Computed values

At the WC level, BeGaAlSe₄ (I-4) (-1.6% biaxial strain in the (001) plane) shows a volume of 22 Å³/atom.

At the mBEEF level, CuHg₂TlTe₄ (Cm) shows a volume of 33 Å³/atom.

According to BEEF-vdW, Ge3Si2C (I-4m2) (at 2.5 GPa) has a volume of 18 Å³/atom.

According to r2SCAN+D3(BJ), ScNbB2 (Amm2) has a volume of 12 Å³/atom.

At the r2SCAN level, LuSH (P6₃/mmc) shows a volume of 14 Å³/atom.

According to PBEsol, VPt (P4/mmm) has a volume of 14 Å³/atom. Measurements on it find a volume of 14.08 Å³/atom (diffraction).

According to MACE-MPA-0 (machine-learned potential), L1₁-ordered PtCu has a volume of 14 Å³/atom.

According to PBEsol, NaScBi₂O₆ (R3) (+3% biaxial strain in the (0001) plane) has a volume of 14 Å³/atom.

According to rMS-RPBEl, barium aluminum niobate (Fm-3m) (+1.2% uniaxial strain along [111]) has a volume of 13 Å³/atom.

At the BEEF-vdW level, TiMoSSe₃ (P3m1) shows a volume of 22 Å³/atom.

At the r2SCAN level, TaNbN₂ (Pmma) shows a volume of 11 Å³/atom.

At the LDA level, Co3ZnC (Pm-3m) shows a volume of 10 Å³/atom.